According to r2SCAN+D3(BJ), a 2D sheet of YBr [P-3m1, No. 164] (3-layer) has a computed band gap of 0.00 eV.
According to revPBE, the (0001) surface of Cu2ZrP2 [P-3m1] (12.2 Å film) has a computed band gap of 0.00 eV.
At the HSE06 level, a sheet of 1T-HfS2 [P-3m1] (2 layers) shows a computed band gap of 1.94 eV. As measured, bulk HfS2 (P-3m1) has a band gap of 2.0 eV (indirect).
At the HSE06@PBE level, ZnCs2Cl4 [P21/m, No. 11] shows a computed band gap of 6.07 eV.
At the PBEsol level, a (110)-oriented slab of AgSc (about 7 Å thick, with lutetium in place of the outermost scandium) shows a computed band gap of 0.00 eV.
According to HSE06@PBE, a sheet of monoclinic InSe [C2/m] (2 layers) has a computed band gap of 2.10 eV. In the lab, InSe (gamma, layered, R3m) shows an optical gap of 1.9 eV (few layers, 2 layers, photoluminescence).
At the HSE06@PBE level, a 2D sheet of ordered MoSe0.5S1.5 [Cm, No. 8] (2-layer) shows a computed band gap of 1.72 eV. When MoSe0.5S1.5 (alloy, P63/mmc) is measured, the optical gap is 1.79 eV (1 layer, photoluminescence).
At the HSE06@PBE level, MoSeTe [P-3m1, No. 164] shows a computed band gap of 0.77 eV.
According to optB88-vdW, Ta2HfC3 [Immm, No. 71] has a computed band gap of 0.00 eV.
According to optB88-vdW, a sheet of InGaS2 [R3m] (1 layer) has a computed band gap of 1.95 eV.
According to rSCAN, ordered Hf0.5Ti0.5O2 [I-4m2, No. 119] has a computed band gap of 2.59 eV. In the lab, Hf0.5Ti0.5O2 (orthorhombic, Pbcn) shows an optical gap of 3.42 eV (film, annealed, indirect allowed transition, XPS Hf:Ti 0.38:0.62, optical absorption).
At the HSE06@PBE level, the (110) surface of C [Fd-3m] (13.8 Å film, hydrogen-capped) shows a computed band gap of 2.71 eV. Experiment gives bulk C (diamond, Fd-3m) a band gap of 5.48 eV (0 K).
According to HSEsol, the (100) surface of InGaAl2N4 [I-4] (9.1 Å film) has a computed band gap of 1.14 eV.
According to PBE, a (100)-oriented slab of AlCuCo (about 7 Å thick, with tin in place of the outermost aluminum) (remark: doubtful) has a computed band gap of 0.00 eV.
According to HSE06@PBE, the (0001) SnO2 surface [P3221, No. 154] (6.4 Å slab) has a computed band gap of 2.86 eV. Experiment gives bulk SnO2 (phase not stated) a band gap of 3.6 eV (bulk, approximate).
At the PBE0@PBE level, a sheet of r-BN [R3m] (5 layers) shows a computed band gap of 5.98 eV. Experimentally, BN (R3m) has an optical gap of 6.15 eV (film, 1 layer, 4 K, deep-UV reflectance contrast).
According to HSE06, ordered CdTe0.75S0.25 [P-43m, No. 215] has a computed band gap of 1.50 eV.
According to HSE06@PBE, the (100) InLiO2 surface [I41/amd, No. 141] (10.8 Å slab) has a computed band gap of 3.25 eV. Experimentally, InLiO2 (I41/amd) has an optical gap of 4.0 eV (from a Tauc plot, at an unstated temperature, by diffuse reflectance, on a powder).
At the PBE+D3(BJ) level, CdCl2 [R-3m, No. 166] shows a computed band gap of 3.43 eV. Experiment gives it a band gap of 6.4 eV (single crystal, near-normal-incidence reflectance).
According to PBEsol, the (001) ordered Si0.5Ge0.5 surface [Pmma, No. 51] (22.4 Å thick hydrogen-passivated film) has a computed band gap of 0.62 eV. Experiment gives Si0.5Ge0.5 (alloy, amorphous) an optical gap of 1.45 eV (film, hydrogenated a-Si,Ge:H, about 50 at.% Ge, glow discharge, Tauc plot).
According to HSE06@PBE, a (010)-oriented slab of SnCd2O4 (about 10 Å thick, with germanium in place of the outermost cadmium) has a computed band gap of 2.29 eV.
According to PBE, the (11-20) ordered Hg0.5Zn0.5S surface [R3m, No. 160] (4.0 Å slab) has a computed band gap of 2.24 eV.
At the MS2 level, the (10-11) hexagonal close-packed Zn surface (8.3 Å slab) shows a computed band gap of 0.00 eV. Measurements on bulk Zn (P63/mmc) find a band gap of 0 eV (a metal, no gap).
According to HSE06@PBE, Zn2CaAs2 [P-3m1, No. 164] has a computed band gap of 1.07 eV.
At the PBEsol level, Heusler Co2MnSi [Fm-3m, No. 225] shows a computed band gap of 0.00 eV. When it is measured, the band gap is 0 eV (full-Heusler, metallic, no gap).
At the PBE0@PBE level, Bi5SbTe9 [Cm, No. 8] shows a computed band gap of 1.21 eV.
At the r2SCAN level, the (001) NiPdSi2 surface [P21, No. 4] (9.3 Å slab) shows a computed band gap of 0.00 eV.
According to PBE0, Ga4TeSeS2 [P3m1, No. 156] has a computed band gap of 1.76 eV.
At the HSE03 level, the (110) surface of TlPbI3 [Cmcm] (13.1 Å film) shows a computed band gap of 2.88 eV. Experimentally, bulk TlPbI3 (Cmcm) has a band gap of 2.25 eV (single crystal).
According to WC, SnMnGe [P4/nmm, No. 129] (remark: not the ground state) has a computed band gap of 0.00 eV.
At the PBE+D3(BJ) level, a sheet of LiOH [P4/nmm] (4 layers) shows a computed band gap of 3.88 eV.
At the PBEsol level, the (110) Rb4HCl3 surface [P4/mmm, No. 123] (16.2 Å slab) shows a computed band gap of 2.97 eV.